At the DFT (r2SCAN) level, a (100)-oriented film of manganese aluminum germanide (roughly 8 Å in thickness, outermost Mn sites occupied by Fe) shows a net spin moment of 0.79 μB/atom.
At the DFT-PBEsol level, a (110) slab of Heusler Ni2MnSn (Fm-3m, #225) (4.2-Å-thick slab) shows an avg. NN distance rNN of 2.478 Å, a film thickness measured between the outermost atomic centers of 2.614 Å and a minimum interatomic distance of 2.436 Å.
Measurements on GeF2 (P212121) find a volume of 16.73 Å³/atom (diffraction). At the r²SCAN+rVV10 level, germanium difluoride (P41212, #92) shows a cell volume per atom of 15.6 Å³ per atom.
At the HSE06@PBE level, In2GaSe2S (Cm, #8) shows a computed electronic band gap of 1.06 eV.
According to DFT-PBEsol, a (010) slab of Sc4AlInN6 (C2/m, #12) (14.1-Å-thick slab) has an avg. NN distance rNN of 2.109 Å, a film thickness measured between the outermost atomic centers of 12.38 Å and a minimum interatomic distance of 1.966 Å.
As measured, Ba0.5Sr0.5TiO3 (alloy, Pm-3m) has an optical gap of 3.2 eV (film, spin-coated at 8000 rpm on Si, annealed at 850 C, Tauc plot from reflectance). According to DFT (LDA), BST50 (Cm, #8) has a computed widest gap in the density of states around EF of 2.009 eV and a computed energy separation between the highest filled and lowest empty states of 2.009 eV.
According to DFT (LDA), a (110) slab of Co2GaAl (P4/mmm, #123) (4.0-Å-thick slab) has a work function Φ of 4.87 eV.
According to DFT (LDA), B4P3N (P-43m, #215) (remark: doubtful: it includes the strain energy of another functional's geometry) has an energy of mixing ΔE_mix (reference states: BN and BP, both in space group F-43m) of 348.0 meV/atom.